DFT results

Task: estimate the HSE06 result for AgBSe2 (I-42d, #122).
Answer: calculated smallest direct band-gap energy Eg,dir 2.56 eV and calculated fundamental gap including spin–orbit effects 2.52 eV

Q: What does HSE06 give for wurtz-stannite HgCu2SiS4?
A: The calculated smallest direct band-gap energy Eg,dir is 1.64 eV.

Task: estimate the HSE06 result for Mo12Sc7AuO48 (P1, #1).
Answer: calculated smallest direct band-gap energy Eg,dir 3.25 eV

Task: estimate the HSE06 result for NbCo3Li2O8 (P4332, #212).
Answer: calculated smallest direct band-gap energy Eg,dir 3.93 eV

Task: estimate the r2SCAN+rVV10 result for Ag2KSbS4 (I-42m, #121).
Answer: calculated smallest direct band-gap energy Eg,dir 1.34 eV

Task: estimate the HSE06 result for yttrium pentaphosphide (P21/m, #11).
Answer: calculated smallest direct band-gap energy Eg,dir 1.36 eV

Q: What does HSE06 give for Zr2HfO6 (Pnnm, #58)?
A: The calculated smallest direct band-gap energy Eg,dir is 5.35 eV and the calculated fundamental gap including spin–orbit effects is 5.36 eV.

Q: What does HSE06 give for Sn2InBi3Se8 (C2/m, #12)?
A: The calculated smallest direct band-gap energy Eg,dir is 0.74 eV.

Q: What does HSE06 give for NaGe2N3 (Cmc21, #36)?
A: The calculated smallest direct band-gap energy Eg,dir is 4.13 eV and the calculated fundamental gap including spin–orbit effects is 4.01 eV.

Task: estimate the HSE06 result for Sb2F7 (P21/m, #11).
Answer: calculated smallest direct band-gap energy Eg,dir 5.40 eV and calculated fundamental gap including spin–orbit effects 5.35 eV

Task: estimate the HSE06 result for MoCaSr2O6 (P21/c, #14).
Answer: calculated smallest direct band-gap energy Eg,dir 3.83 eV and calculated fundamental gap including spin–orbit effects 3.78 eV
Experiment gives it a band gap of 2.7 eV (powder, diffuse reflectance) and an optical gap of 2.7 eV (at room temperature, from the onset of optical absorption).

Q: What does HSE06 give for bismuth magnesium titanate (R3, #146)?
A: The calculated smallest direct band-gap energy Eg,dir is 4.07 eV.

Task: estimate the HSE06 result for stannite Cu2HgSnSe4 (I-42m).
Answer: calculated smallest direct band-gap energy Eg,dir 0.30 eV and calculated fundamental gap including spin–orbit effects 0.22 eV
Measurements on it find a band gap of 0.17 eV (stannite, 300 K, direct).

Q: What does HSE06 give for Bi2FeGaO6 (R3)?
A: The calculated smallest direct band-gap energy Eg,dir is 3.48 eV.

Task: estimate the HSE06 result for Ca3H5Cl (Cmcm, #63).
Answer: calculated smallest direct band-gap energy Eg,dir 3.29 eV

Task: estimate the HSE06 result for barium metatantalate (Pbam, #55).
Answer: calculated smallest direct band-gap energy Eg,dir 5.09 eV
In the lab, BaTa2O6 (tetragonal, P4/mbm) shows a band gap of 3.8 eV.